Simulation summary

orthorhombic Mn1 Pb4 (Fmmm, no. 69), -1% equibiaxial strain in (001) by r²SCAN (remark: not the ground state) -> volume per atom 29.2 Å³/atom
tetragonal Al1 Ga4 P5 (I-4m2, no. 119), at a pressure of 6 GPa by GGA-PBEsol -> volume per atom 19.0 Å³/atom
rhombohedral Ca1 Ge2 P2 (R-3m, no. 166) by GGA-PBEsol -> volume per atom 20.1 Å³/atom
monoclinic C<sub>7</sub>H<sub>5</sub>IO<sub>2</sub> (P2<sub>1</sub>, no. 4), at a pressure of 1.5 GPa by r²SCAN+rVV10+SOC -> volume per atom 10.6 Å³/atom [measured: C7H5IO2 (P21) at ambient pressure: volume 11.98 Å³/atom (153 K, diffraction)]
tetragonal Fe1 Ni9 Zn2 (P4/mmm, no. 123), at a pressure of 5 GPa by r²SCAN -> volume per atom 10.7 Å³/atom
Y3Co2Sn4 (P-6) by GGA-PBEsol -> volume per atom 20.9 Å³/atom
chalcopyrite copper aluminum diselenide (I-42d, no. 122) by r²SCAN -> volume per atom 21.6 Å³/atom [measured: volume 21.54 Å³/atom (diffraction)]
rhombohedral Cd1 Mn3 Se2 Te2 (R3m, no. 160), at a pressure of 0.5 GPa by PET-OMat-S (machine-learned potential) (remark: not the ground state) -> volume per atom 29.6 Å³/atom